| crystal | space group | case | functional | remark | result | expt. |
|---|---|---|---|---|---|---|
| ordered In<sub>0.375</sub>Al<sub>0.625</sub>N | Pm | neutral nitrogen vacancy defect (Vac<sub>N</sub>) (site 2 of 8), 32-atom cell | r2SCAN | - | average nearest-neighbor outward relaxation at the defect site -0.055 Å; maximum atomic displacement in the host lattice 0.242 Å | - |
| SnNbS<sub>2</sub>Se<sub>2</sub> | P3m1 | substitutional iron impurity at the niobium site (Fe<sub>Nb</sub>), 1 in 4 | MACE-MPA-0 (machine-learned potential) | doubtful: it includes the strain energy of another functional's geometry | ΔE<sub>sub</sub> 1.89 eV | - |
| B2 AuMg | Pm-3m | - | r2SCAN | - | volume 17.5 A^3/atom | volume 17.48 Å³/atom (diffraction) |
| Au2CuSn3 | P-3m1 | (10-10) surface, 11.1 Å film | vdW-DF-cx | - | WF 4.28 eV | - |
| ordered Si<sub>0.5</sub>Sn<sub>0.5</sub> | P1 | substitutional boron impurity at the silicon site (B<sub>Si</sub>) (site 4 of 4), 1 in 16 | r2SCAN | - | cell length a 4.156 Å; b-axis length 7.310 Å; lattice parameter c 7.317 Å; average distance from the dopant site to its 4 nearest neighbors 2.284 Å; relative variation of the volume per atom -2.752 % | - |
| NiCo<sub>2</sub>Fe<sub>3</sub> | P-3m1 | (11-20) facet, 4.0 Å film | PBE | - | mean nearest-neighbor separation 2.377 Å; distance between the top and bottom atomic planes of the slab 2.110 Å; smallest interatomic separation 2.370 Å | - |
| Mg<sub>4</sub>PBr<sub>5</sub> | P-62m | (10-10) facet, 6.8 Å film | PBE | - | calculated minimum direct band gap 2.620 eV | - |
| Hf<sub>3</sub>SeS<sub>4</sub>Te | - | nanosheet | PET-OMat-S (machine-learned potential) | doubtful: the cell and its end members may not have kept one structure | E<sub>mix</sub> (reference: Hf<sub>3</sub>Se<sub>5</sub>Te and Hf<sub>3</sub>S<sub>5</sub>Te sheets of the same type) -0.507 meV/atom | - |
| YN | - | (001) film, about 7 Å thick, with Gd for the outermost Y | PBEsol+U | - | highest spin magnetic moment among all atomic sites 7.024 μB | - |
| Al<sub>12</sub>Nb | Im-3 | - | PBEsol | - | cell length a 7.618 Å | - |
| ordered Zr<sub>0.5</sub>Ti<sub>0.5</sub>C | Pmmn | - | PBEsol | - | volume 11.3 A^3/atom | - |
| rock salt BaO | - | (001) facet, 11.0 Å film | SCAN | - | electron affinity χ 0.72 eV | BaO (Fm-3m): electron affinity 0.6 eV (approximate, oxide cathode, photoemission and absorption thresholds) |
| InHF<sub>2</sub> | P4/mmm | neutral fluorine vacancy defect (Vac<sub>F</sub>), 32-atom cell, from the pure elements | SevenNet-l3i5 (machine-learned potential) | - | defect formation energy 2.59 eV | - |
| LiF | Fm-3m | - | HSE06 | - | calculated band gap 11.56 eV | band gap 14.2 eV (single crystal, direct) |
| PtPd<sub>5</sub>Ge<sub>3</sub> | Amm2 | (010) facet, 11.5 Å film | vdW-DF-cx | - | density of states within about 0.2 eV of the Fermi energy 0.292 states/eV per atom | - |
| tetragonal TiPbO<sub>3</sub> | - | substitutional fluorine impurity at the oxygen site (F<sub>O</sub>) (2-fold site), 1 in 18 | PBE | - | cell length a 3.873 Å; lattice parameter c 4.667 Å; average distance from the dopant site to its 2 nearest neighbors 2.116 Å; relative variation of the volume per atom -0.442 % | - |